Benchmark for InGeTe3 (R-3)

Lattice thermal conductivity at 300 K: experiment: 1.083 W/(m K) (thermal conductivity, polycrystal, 300 K, less the electrons' part, total conductivity less the Wiedemann-Franz electronic part); 0.75 W/(m K) (thermal conductivity, polycrystal, 95% dense, 295 K, laser flash); 0.78 W/(m K) (thermal conductivity, polycrystal, 295 K, laser flash with Dulong-Petit heat capacity) | calculated: r²SCAN+rVV10 1.7 W/(m K); Boltzmann equation in r²SCAN+rVV10 1.75 W/(m K)
Longitudinal speed of sound: experiment: 2.842 km/s (polycrystal) | calculated: r²SCAN+rVV10 2.81 km/s
Transverse speed of sound: experiment: 1.709 km/s (polycrystal); 1.452 km/s (polycrystal) | calculated: r²SCAN+rVV10 1.6 km/s
Lattice constant c: experiment: 21.206 Å (single crystal) | calculated: HSE06+D3 21.87 Å; r²SCAN+D3(BJ) 21.62 Å
Mean speed of sound: experiment: 1.615 km/s (polycrystal, Debye average of longitudinal and transverse speeds); 1.891 km/s (polycrystal, Debye average of longitudinal and transverse speeds) | calculated: r²SCAN+rVV10 1.77 km/s
Lattice constant a: experiment: 7.086 Å (single crystal); 7.086 Å (single crystal, 293 K, single-crystal X-ray diffraction) | calculated: HSE06+D3 7.119 Å; r²SCAN+D3(BJ) 7.144 Å